Task: estimate the r2SCAN result for Sr2YPaO6 in P21/c.
Answer: formation energy -3.6 eV/atom

Q: What does r2SCAN give for SrRh2Ge2 in I4/mmm?
A: The formation energy is -0.8 eV/atom.

Task: estimate the r2SCAN result for Ba3SnH5 in R-3m.
Answer: formation energy -0.6 eV/atom

Task: estimate the r2SCAN result for FeSb2 in Pnnm.
Answer: formation energy 0.1 eV/atom
When it is measured, the formation enthalpy is -15.1 kJ/mol (298 K).

Q: What does r2SCAN give for La4NiN in Cmcm?
A: The formation energy is -0.6 eV/atom.

Task: estimate the r2SCAN result for famatinite Cu3SbS4 in I-42m.
Answer: formation energy -0.3 eV/atom
Experiment gives Cu3SbS4 (I-42m) a formation enthalpy of -200 kJ/mol (298 K, EMF).

Task: estimate the r2SCAN+rVV10 result for SrBiS2F in P4/nmm.
Answer: formation energy -2.0 eV/atom

Task: estimate the r2SCAN result for RbNbO3 in R3m.
Answer: formation energy -2.7 eV/atom

Q: What does PBE give for RaPd2 in Fd-3m?
A: The formation energy is -0.5 eV/atom.

Task: estimate the r2SCAN result for YCuTe2 in P3m1.
Answer: formation energy -1.1 eV/atom

Q: What does HSE06+D3 give for NaPbIO6 in P312?
A: The formation energy is -0.7 eV/atom.

Task: estimate the r2SCAN result for ScCu3 in I4/mmm.
Answer: formation energy -0.2 eV/atom

Q: What does r2SCAN give for RhAgZn2 in P4/mmm?
A: The formation energy is -0.3 eV/atom.

Task: estimate the r2SCAN result for Ba3Ta2O8 in R-3m.
Answer: formation energy -3.2 eV/atom

Q: What does r2SCAN give for LaOS in Cmce?
A: The formation energy is -2.9 eV/atom.

Task: estimate the r2SCAN result for MoO(PO4) in P4/n.
Answer: formation energy -2.2 eV/atom

Task: estimate the r2SCAN+rVV10 result for MnClF in P3m1.
Answer: formation energy -2.2 eV/atom

Task: estimate the r2SCAN result for CaHBr in P4/nmm.
Answer: formation energy -1.5 eV/atom

Q: What does r2SCAN give for TbRhIn in P-62m?
A: The formation energy is -0.9 eV/atom.

Task: estimate the r2SCAN+rVV10 result for Tl2CdCl4 in Cmce.
Answer: formation energy -1.3 eV/atom

Q: What does r2SCAN give for NaNdTi2O6 in Pmn21?
A: The formation energy is -3.3 eV/atom.

Task: estimate the r2SCAN+D4 result for LiMoO3Cl in P21/m.
Answer: formation energy -2.0 eV/atom

Task: estimate the r2SCAN+rVV10 result for ordered Ba0.5Ca0.5Se in R-3m.
Answer: formation energy -2.3 eV/atom

Task: estimate the r2SCAN+rVV10 result for KNa2CuO2 in I4/mmm.
Answer: formation energy -1.2 eV/atom

Task: estimate the r2SCAN+rVV10 result for NbS2Cl2 in P-1.
Answer: formation energy -1.3 eV/atom

Task: estimate the r2SCAN+rVV10 result for tetragonal Mo2B in I4/mcm.
Answer: formation energy -0.3 eV/atom
In experiments on Mo2B (I4/mcm), the formation enthalpy is -25.5 kcal/mol, or -0.369 eV/atom (298 K).

Q: What does r2SCAN give for K2Li3InO4 in Ibam?
A: The formation energy is -1.7 eV/atom.

Task: estimate the r2SCAN+rVV10 result for Th3O2N2Se in R-3m.
Answer: formation energy -3.0 eV/atom

Task: estimate the r2SCAN+rVV10 result for Pt2BiSb in P-6m2.
Answer: formation energy -0.3 eV/atom

Q: What does r2SCAN give for YOF in Fddd?
A: The formation energy is -4.2 eV/atom.
In the lab, YOF (R-3m) shows a formation enthalpy of -1235 kJ/mol (powder, 298 K, oxide melt drop solution calorimetry).

Q: What does HSE06+D3 give for CdInIO6 in P321?
A: The formation energy is -0.9 eV/atom.

Q: What does r2SCAN give for Mg3Rh8Tl4Sn3 in R-3m?
A: The formation energy is -0.4 eV/atom.